Calculated properties

Ta3W3Mo2 [Cmm2] was studied in LDA, where its mean atomic volume equals 15.9 A^3/atom.
Within MS0, Sc₃FeO₆ [Cmc2₁] (alternating spin-up and spin-down (001) planes) is found to have a maximum local spin moment of 3.953 μ_B.
Within rVV10, Ar [Im-3m] (at 2 GPa) is found to have a CBM effective mass of 0.49 m_0. As measured, Ar (solid, Fm-3m) at ambient pressure has an electron mass of 0.5 m_e (from Wannier series of Xe impurity, impurity exciton spectra).
MnFe₃Ni₈ [Fmmm] (under +1.5% shear between [001] and [010]) was studied in r2SCAN, where its DOS near EF (about ±0.4 eV) equals 0.656 states/eV per atom, its spin polarization around the Fermi energy equals -56.43 %, its maximum local spin moment equals 3.635 μ_B, its strain energy equals 1.017 meV per atom and its shearing stress equals 1.941 GPa.
Within SevenNet-l3i5+D3(BJ) (machine-learned potential), GaSeBr₇ [Pc] is found to have a mean atomic volume of 33.7 A^3/atom. Experiment gives it a volume of 33.69 Å³/atom (208 K, diffraction).
Within r2SCAN, V3MnGa2C2 [P-3m1] (P-3m1 order with 17% unlike pairs) is found to have a formation enthalpy of -0.51 eV atom⁻¹.
InB3N4 [Amm2] (+1.5% biaxial strain in the (010) plane) was studied in PBEsol (remark: doubtful: two programs disagree under PBEsol), where its CBM effective mass equals 0.85 m_0.
BePb₃S₂Se₂ [R3m] was studied in PET-OMAD-S (machine-learned potential), where its formation enthalpy equals -0.37 eV atom⁻¹.
Within rev-vdW-DF2, HfSn₃S₆Se₂ [P3m1] is found to have a strong-absorption onset (α = 10 μm⁻¹) of 1.900 eV, a reflectivity R(λ = 589 nm) of 35.13 %, a n at 589 nm of 3.782, an optical constant k at λ = 589 nm of 0.673, a n at 193 nm of 1.865 and an optical constant k at λ = 193 nm of 2.288.
YPd₄Cu₂Si [R3̄m] was studied in r2SCAN, where its computed E_gap equals 0.00 eV.
Within RPA@r²SCAN, Na₂PdO₃ [C2/m] (remark: doubtful: it includes the strain energy of another functional's geometry) is found to have a formation enthalpy of -1.24 eV atom⁻¹.
ScCr4C4 [I4/m] (at 6 GPa) was studied in WC, where its DOS near EF (about ±0.2 eV) equals 0.767 states/eV per atom.
ordered Sn₀.₅Ge₂.₅Pb [Pmm2] was studied in PBEsol, where its DOS near EF (about ±0.2 eV) equals 0.136 states/eV per atom.
Ti₃GaC [Pm3̄m] (biaxially strained by -1.5% in the (001) plane) was studied in HSEsol+SOC, where its computed E_gap equals 0.00 eV.
Within PBEsol, AlNbO₄ [P2₁2₁2] (biaxially strained by +1% in the (100) plane) is found to have a computed minimum direct energy gap of 2.592 eV.
Within MS-PBEl, LaMn2GeSi [I4mm] (+1% biaxial strain in the (001) plane) is found to have a computed E_gap of 0.00 eV.
CdSnBr6 [R-3] was studied in PET-OMAD-S (machine-learned potential), where its formation enthalpy equals -0.79 eV atom⁻¹.
cristobalite-type GeO₂ [P4₁2₁2] was studied in HSE06, where its formation enthalpy equals -1.74 eV atom⁻¹. In experiments on GeO2 (phase not stated), the formation enthalpy is -131.7 kcal/mol (298 K).
WO₃ [Pm3̄m] (under +1.5% shear between [110] and [001]) was studied in LDA, where its strain energy equals 0.651 meV per atom and its shearing stress equals 1.031 GPa.
Hf₃ZrSb₂As₂ [P6̄m2] was studied in PET-MAD-S 1.6 (machine-learned potential), where its Hill shear modulus equals 60.62 GPa, its VRH-averaged elastic modulus E equals 153.6 GPa, its highest phonon frequency at q = 0 for the cell used in the calculation equals 261.1 cm⁻¹, its total-energy difference E − E(ordered P3m1) equals 0.220 meV per atom, its Poisson's ratio (Hill) equals 0.267 and its longitudinal sound velocity vl (polycrystalline) equals 4.435 km/s.
Ta₃Si [I4̄] was studied in vdW-DF2, where its computed E_gap equals 0.00 eV. When Ta3Si (A15, Pm-3n) is measured, the band gap is 0 eV (a metal, no gap).
Within PET-MAD-S 1.6 (machine-learned potential), Rb₂Sn₃Te₅ [C2/m] is found to have a mean atomic volume of 39.2 A^3/atom.
Co₂Cu₃Ni₃ [Pm] was studied in rVV10, where its magnetic moment equals 0.56 μ_B/atom.
Within r²SCAN+D3(BJ), C₄H₈N₁₀O₈ [P1̄] (pressure: 2 GPa) (remark: without LO-TO splitting) is found to have a highest Γ-point phonon frequency of 3481 cm⁻¹.
Within PET-OMat-S (machine-learned potential), V₄CrS₄ [I4/m] is found to have a C44 of 103.0 GPa, a Poisson's ratio (Hill) of 0.234, a longitudinal sound velocity vl (polycrystalline) of 6.568 km/s, a speed of sound (shear waves, polycrystal) of 3.869 km/s and an elastic Debye temperature θD of 529.8 K.
Within PBEsol, Zr₂Ni₄GaSb [P3̄m1] (remark: without LO-TO splitting) is found to have a highest Γ-point phonon frequency of 249 cm⁻¹.
Within LDA, Sc2Se2Te [Immm] (+0.5% biaxial strain in the (001) plane) is found to have a mean atomic volume of 25.2 A^3/atom.
Within PBEsol, BaSrTiSe₄ [P2₁/m] is found to have a formation enthalpy of -1.64 eV atom⁻¹.
Al3W3Mo2 [Cmm2] was studied in r2SCAN, where its mean atomic volume equals 15.5 A^3/atom.
Cs₂VF₂I₄ [I4/mmm] was studied in BEEF-vdW, where its computed E_gap equals 0.54 eV.
Within r2SCAN, Pb₆S₂SeTe₃ [C2/m] is found to have a mean atomic volume of 31.1 A^3/atom.
Within HSE06, YbRuO₃ [Pnma] (remark: doubtful: it includes the strain energy of another functional's geometry) is found to have a formation enthalpy of -2.15 eV atom⁻¹.